First-principles data

scandium manganese phosphide ScMnP in #129 | r²SCAN | cell volume per atom: 15.4 Å³/atom
ordered InPSe1.5S2.5 in #4, start: r²SCAN | G₀W₀@r2SCAN | smallest direct energy gap from single-shot GW with r²SCAN orbitals and eigenvalues: 3.56 eV | difference between the direct and fundamental band gaps (G0W0 from r2SCAN): 0.17 eV
copper cadmium aluminum telluride CuCdAlTe3 in #8, (010) surface plane | r2SCAN+rVV10 | surface energy: 0.45 J m⁻²
WS2 (tungsten(IV) sulfide) in #190 | HSE | computed band gap Eg: 1.78 eV; vs measured: WS2 (2H): band gap 1.4 eV (indirect, bulk)
Ta7Ni18Pd3 in C2/m | r²SCAN | total magnetic moment per atom: 0.00 Bohr magnetons per atom
beta-RbNdMo2O8 (010) | r²SCAN | H adsorption energy at an anion site: 0.51 eV
chromium titanium oxide CrTiO4 in #65 | r²SCAN | total magnetic moment per atom: 0.33 Bohr magnetons per atom
Zn2SbN3 (zinc antimony nitride) in #44 | HSE | computed band gap Eg: 0.96 eV; vs measured: Zn2SbN3 (alloy, P63mc): band gap 1.55 eV (film, 4.25 K, near-band-edge photoluminescence)
calcium hafnium oxide Ca2Hf3O8 in #12 | HSE | computed smallest direct band-gap energy Eg,dir: 5.98 eV | mass density: 6.71 g cm⁻³ | energy relative to competing phases: 44 meV/atom
yttrium aluminum sulfide YAl3S6 in #130 | r²SCAN | formation enthalpy: -1.50 eV per atom
chalcopyrite ZnSnAs2 in I-42d, (213) surface | r2SCAN+rVV10 (remark: may be polar) | surface energy: 0.94 J m⁻²
actinium tantalum oxide AcTa3O9 in #62 | r²SCAN | mass density: 9.36 g cm⁻³ | energy relative to competing phases: -7 meV/atom | energy of cohesion: 7.39 eV per atom